K3AuS2 (R32)
functional: r²SCAN
remark: without LO-TO splitting
top optical phonon: 344 cm⁻¹

orthorhombic Co$_{2}$Ge$_{3}$Hf$_{3}$V (No. 38)
functional: SevenNet-0 (machine-learned potential)
remark: without LO-TO splitting
top optical phonon: 267 cm⁻¹

trigonal AgAl$_{6}$NiPt$_{2}$ (No. 156)
functional: EAM (force field)
remark: without LO-TO splitting
top optical phonon: 307 cm⁻¹

tetragonal CuInSb (No. 107)
functional: MACE-MPA-0 (machine-learned potential)
remark: without LO-TO splitting
top optical phonon: 107 cm⁻¹

Au3TaS3Te (R3m)
functional: MACE-MPA-0 (machine-learned potential)
remark: without LO-TO splitting
top optical phonon: 314 cm⁻¹

La3RhPd2Ga3 (P-62m)
functional: PET-OMAD-S (machine-learned potential)
remark: without LO-TO splitting
top optical phonon: 185 cm⁻¹

tetragonal CdF$_{6}$Hf (No. 123)
functional: SevenNet-0+D3(BJ) (machine-learned potential)
remark: without LO-TO splitting
top optical phonon: 621 cm⁻¹

Rb2HCl (P4/mmm)
functional: rVV10
remark: without LO-TO splitting
top optical phonon: 402 cm⁻¹

cubic CrCuMn$_{2}$ (No. 225)
functional: GGA-PBEsol
remark: doubtful; without LO-TO splitting
top optical phonon: 264 cm⁻¹

Ti2NbMo3 (R-3m)
functional: GGA-PBEsol
remark: without LO-TO splitting
top optical phonon: 365 cm⁻¹

monoclinic Cd$_{3}$Te$_{7}$Zn$_{4}$ (No. 8)
functional: SevenNet-l3i5 (machine-learned potential)
remark: without LO-TO splitting
top optical phonon: 175 cm⁻¹

orthorhombic Si$_{5}$Sn (No. 65)
functional: MACE-MPA-0 (machine-learned potential)
remark: doubtful: it relaxed to a cell whose proportions differ from the given one's by over 8%; without LO-TO splitting
top optical phonon: 318 cm⁻¹

orthorhombic Ag$_{5}$BrCo$_{2}$S$_{4}$ (No. 44)
functional: PET-OMat-S (machine-learned potential)
remark: doubtful: it relaxed to a cell whose proportions differ from the given one's by over 8%; without LO-TO splitting
top optical phonon: 277 cm⁻¹

orthorhombic Co$_{4}$Ge$_{2}$Si$_{2}$Zr$_{3}$ (No. 71)
functional: GGA-PBEsol
remark: without LO-TO splitting
top optical phonon: 423 cm⁻¹

orthorhombic Fe$_{2}$Ru$_{5}$Si (No. 55)
functional: MACE-MPA-0 (machine-learned potential)
remark: not the ground state; without LO-TO splitting
top optical phonon: 351 cm⁻¹

orthorhombic CaOPdS$_{2}$ (No. 63)
functional: GGA-PBEsol
remark: without LO-TO splitting
top optical phonon: 515 cm⁻¹

Y4InGaN2 (P-6m2)
functional: MACE-MPA-0 (machine-learned potential)
remark: without LO-TO splitting
top optical phonon: 305 cm⁻¹

CAsF5N2OSe2 (P2_1/c, monoclinic)
functional: SevenNet-0+D3(BJ) (machine-learned potential)
remark: without LO-TO splitting
top optical phonon: 1437 cm⁻¹

orthorhombic AlAsGaP (No. 25), under 1.5 GPa pressure
functional: GGA-PBEsol
remark: without LO-TO splitting
top optical phonon: 433 cm⁻¹

Lu4FeCd3 (P4/mmm)
functional: PET-OMat-S (machine-learned potential)
remark: doubtful: it relaxed to a cell whose proportions differ from the given one's by over 8%; without LO-TO splitting
top optical phonon: 158 cm⁻¹

Nb2NiAl3 (R-3m)
functional: GGA-PBEsol
remark: without LO-TO splitting
top optical phonon: 538 cm⁻¹

InGaB2As4 (Cm)
functional: GGA-PBEsol
remark: without LO-TO splitting
top optical phonon: 618 cm⁻¹

cubic GeLiRhZr (No. 216)
functional: PET-OMAD-S (machine-learned potential)
remark: without LO-TO splitting
top optical phonon: 398 cm⁻¹

otavite (CCdO$_{3}$)
functional: GGA-PBEsol
remark: without LO-TO splitting
top optical phonon: 1389 cm⁻¹
experiment: highest zone-centre phonon 1393 cm⁻¹ (powder, Raman at ambient conditions)